{"compound": "TaZnNdSrO6", "space_group": "F-43m, #216", "method": "PBE", "remark": "not the ground state", "mean atomic volume [Å³/atom]": 13.0}
{"compound": "WS3 (tungsten(VI) sulfide)", "space_group": "P6/mmm, #191", "method": "GFN1-xTB (tight binding)", "mean atomic volume [Å³/atom]": 27.6}
{"compound": "wurtzite aluminium arsenide", "method": "PBEsol", "remark": "without LO-TO splitting", "ω_max(Γ) [cm⁻¹]": 357, "experiment": "AlAs (zinc blende, F-43m): highest zone-centre phonon = 363 cm⁻¹ (Raman)"}
{"compound": "Pt3TiSSe7", "space_group": "Pm, #6", "method": "r2SCAN+D3(BJ)-ATM", "remark": "doubtful: it relaxed to a cell whose proportions differ from the given one's by over 8%", "mean atomic volume [Å³/atom]": 21.9}
{"compound": "NbTi2HfN4", "space_group": "P2/m, #10", "method": "PBEsol", "mean atomic volume [Å³/atom]": 10.1}
{"compound": "beta-disodium disulfide", "method": "GLLB-SC", "directionally averaged hole effective mass (harmonic mean) [m₀]": 1.266}
{"compound": "In3GaTe2Se2", "space_group": "P3m1", "method": "PBE+D3(BJ)", "incompressibility [GPa]": 26}
{"compound": "AlKSTe", "space_group": "Pmm2, #25", "system": "at a pressure of 4.5 GPa", "method": "r2SCAN", "a [Å]": 3.752, "unit cell dimension b [Å]": 4.047, "unit-cell parameter c [Å]": 7.595, "density ρ [g/cc]": 3.250, "average nearest-neighbour interatomic distance [Å]": 2.510, "shortest K–neighbor distance in the first coordination shell [Å]": 2.939}
{"compound": "ErK3I6", "space_group": "Fm-3m, #225", "method": "PBE", "magnetic moment [μB/atom]": 0.30}
{"compound": "In4P2AsSb", "space_group": "Pm", "method": "PBE", "a [Å]": 7.577, "unit cell dimension b [Å]": 4.369, "unit-cell parameter c [Å]": 7.594, "density ρ [g/cc]": 5.025, "average nearest-neighbour interatomic distance [Å]": 2.630, "interaxial angle β in the conventional cell [degrees]": 109.3}
{"compound": "half-Heusler BiNiLu", "system": "(001)-plane biaxial strain: -1.5%", "method": "r2SCAN", "remark": "doubtful: the gap is so narrow that the bands may be crossed or inverted", "calculated minimum vertical band gap [eV]": 0.587}
{"compound": "Ru4SiGe3", "space_group": "R3, #146", "system": "constrained to the Co4SiGe3 lattice", "method": "PBEsol", "average nearest-neighbour interatomic distance [Å]": 2.342, "mean bond length between the Ru site and its 13 nearest neighbours [Å]": 2.588}